{"formula": "barium zirconium selenide Ba6ZrSe8", "sg": "#225", "xc": "PBEsol", "remark": "without LO-TO splitting", "top optical phonon [cm-1]": 168}
{"formula": "Al3BN4", "sg": "#215", "case": "at 1.5 gigapascals", "xc": "HSE06", "calculated band gap [eV]": 4.65}
{"formula": "Cu2ZnSnS4", "sg": "I-4", "case": "+1.2% biaxial strain in the (001) plane", "xc": "r2SCAN", "remark": "without LO-TO splitting", "top optical phonon [cm-1]": 338, "measured": "unstrained Cu2ZnSnS4 (I-4): highest zone-centre phonon 352 cm⁻¹ (single crystal, polarised Raman scattering)"}
{"formula": "rock-salt ZrN", "sg": "#225", "case": "-2.4% uniaxial strain parallel to [001]", "xc": "HSE06", "volume [Å³/atom]": 11.7, "measured": "unstrained ZrN (Fm-3m): volume 11.99 Å³/atom (diffraction)"}
{"formula": "Au2PdSn intermetallic", "sg": "#160", "xc": "r2SCAN", "energy of formation [eV/atom]": -0.09}
{"formula": "HfTiGe2O8", "sg": "Cmm2", "xc": "PBEsol", "energy of formation [eV/atom]": -2.46}
{"formula": "AgIrCaBaN", "sg": "#74", "case": "under biaxial strain of +1% in the (001) plane, other dimensions fixed", "xc": "r2SCAN+SOC", "density of states within about 0.2 eV of the Fermi level [states/eV per atom]": 0.438}
{"formula": "strontium palladium phosphide SrPd2P2", "sg": "#139", "xc": "LAK", "density of states within about 0.2 eV of the Fermi level [states/eV per atom]": 0.359}